Ge1 Te1 Th1 (#139) was studied in PBEsol, where its enthalpy of formation equals -1.03 eV per atom.
Within AM05, Ni3Cu3InSn intermetallic (#25) (constrained to the Ni3Au3InSn lattice) is found to have a net spin moment of 0.05 μ_B/atom.
Within MACE-MPA-0+D3(BJ) (machine-learned potential), As1 I1 Zn2 (#156) is found to have an enthalpy of formation of -0.30 eV per atom.
Within PBE, the lutetium gallium yttrium nitride LuGaYN3 (#44) (under 6 GPa) is found to have a unit cell dimension a of 3.263 Å, a b of 4.734 Å, a lattice parameter c of 9.649 Å, a D_calc of 8.371 g/cm^3, an average nearest-neighbor distance of 2.244 Å and a distance from yttrium to the closest atom in its first coordination shell of 2.303 Å.
Within PBE, Co4AlGe (P-6m2) (on the lattice of Co4InGe) is found to have a mean density of states in a window of roughly ±0.2 eV centred on EF of 1.856 states/eV per atom, a spin polarization P close to the Fermi level of -66.98 % and a max. atomic spin moment ms of 1.411 μB.
Within r2SCAN, RuCoNi2Al4 intermetallic (#47) is found to have a calculated energy band gap of 0.00 eV.
Within SevenNet-l3i5 (machine-learned potential), the vanadium iron oxide VFeO3 (#155) (remark: without LO-TO splitting) is found to have a highest phonon wavenumber at q = 0 (without LO–TO splitting) of 712 cm^-1.
PbSi3C2Ge2 (Cm) was studied in PBE (remark: doubtful: it includes the strain energy of another functional's geometry), where its enthalpy of formation equals 0.35 eV per atom.
As1 B1 In1 Sb1 (#160) was studied in PBE+D3(BJ), where its average volume per atom equals 23.2 Å³/atom.
Within r2SCAN, D023 hafnium trialuminide (#139) ((110) plane strained biaxially by +3%) is found to have a mean density of states in a window of roughly ±0.2 eV centred on EF of 0.261 states/eV per atom, a strain energy Es of 24.88 meV atom⁻¹ and an average of the two in-plane principal stresses (tension taken as positive) of 7.427 GPa.
Ta3W4 (R3) (+3% shear strain between [1-100] and [11-20]) was studied in r2SCAN, where its mean density of states in a window of roughly ±0.2 eV centred on EF equals 0.642 states/eV per atom.
Experiment gives unstrained MoB2 (hexagonal, P6/mmm) a band gap of 0 eV (metallic, no gap). Within LAK, α-MoB2 (P6/mmm) (on the lattice of TaB2) is found to have a calculated energy band gap of 0.00 eV.
In the lab, unstrained BaZrO3 (cubic perovskite, Pm-3m) shows a smallest direct gap of 5.3 eV (Gamma-Gamma). Within PBE0@PBE, cubic perovskite BZO (-2.4% [001] uniaxial strain) is found to have a calculated lowest direct band-gap energy E_dir of 5.874 eV.
When TaAl3 (I4/mmm) is measured, the volume is 15.75 Å³/atom (293 K, diffraction). Within PBEsol, D022 tantalum trialuminide (#139) is found to have an average volume per atom of 15.6 Å³/atom.
Within PET-MAD-S 1.6 (machine-learned potential), As1 Ga3 P1 Sb1 (#44) is found to have a minimum optical phonon frequency ω_min at the Γ point (imaginary modes negative) of 67.85 cm^-1.
Within MACE-MPA-0 (machine-learned potential), Zn3InAlO6 (R3m) is found to have an average volume per atom of 12.0 Å³/atom.